When SrCaZr2O6 [Imm2] (at 20 GPa) is calculated with PBE0@PBE, the computed smallest direct gap is 6.543 eV.
We ran PBEsol on Fe6SnPb2Si3 [P3m1] and found that its density is 8.729 g/cm³, its mean distance to the nearest neighbour is 2.419 Å, its lattice constant a is 5.163 Å, its lattice constant c is 7.849 Å and its mean distance from the Pb site to its 6 nearest neighbours is 2.586 Å.
When RbCuTiN2 [P-4m2] is calculated with HSE06, the computed smallest direct gap is 2.262 eV.
When Sr2HfPbO6 [P4/mmm] is calculated with PBE, the elastic constant C44 is 59.92 GPa, the Poisson's ratio (Hill average) is 0.265, the longitudinal speed of sound in a polycrystal is 5.679 km/s, the transverse speed of sound in a polycrystal is 3.210 km/s and the elastic Debye temperature is 432.1 K.
We ran LAK on AlW3 [Fm-3m] and found that its density of states at the Fermi level is 0.753 states/eV per atom.
When GePb2 [P-3m1] is calculated with PBE, the volume is 37 Å³ per atom.
We ran PBEsol on WMoO6 [P21] (+1% uniaxial strain along [100]) (remark: doubtful) and found that its hole mass (harmonic mean over directions) is 1.881 m_e.
When MnFe7 [P2/m] (+3% biaxial strain in the (001) plane, other dimensions held) is calculated with MEAM (force field), the energy relative to the unstrained cell is 24.07 meV/atom and the mean in-plane stress, positive in tension is 10.09 GPa.
We ran PBE on L12 Pt3Zn [Pm-3m] and found that its bulk modulus is 213 GPa.
We ran SevenNet-0 (machine-learned potential) on In5PAs4 [I-4] (-1% biaxial strain in the (001) plane) and found that its lowest optical phonon at the zone centre (negative if imaginary) is 59.88 cm⁻¹.
When SrPbHfTiO6 [Pmmm] (-1.5% biaxial strain in the (001) plane) is calculated with PBEsol (remark: doubtful), the mean electron effective mass is 0.73 electron masses.
We ran EAM (force field) on Fe3Ag [Pm-3m] and found that its longitudinal speed of sound in a polycrystal is 4.508 km/s, its transverse speed of sound in a polycrystal is 2.256 km/s and its elastic Debye temperature is 314.5 K.
When CoTi2 [Fm-3m] is calculated with LDA, the computed band gap is 0.0 eV. In the lab, CoTi2 (Fd-3m) shows a band gap of 0 eV (a metal, no gap).
When BaSrNb2O6 [Fm-3m] (-2.25% biaxial strain in the (001) plane) is calculated with PBE, the density is 6.360 g/cm³, the mean distance to the nearest neighbour is 2.178 Å, the shortest distance from Nb to its first shell of neighbours is 1.998 Å, the longest distance from Nb to its first shell of neighbours is 2.071 Å and the strain normal to the (001) plane is 1.304 %.
We ran PBE+D3(BJ) on K2AuF5 [Cmcm] (remark: without LO-TO splitting) and found that its highest zone-center phonon frequency is 563 cm⁻¹.
We ran SCAN on hcp elemental cadmium and found that its density of states within about 0.2 eV of the Fermi level is 0.295 states/eV per atom.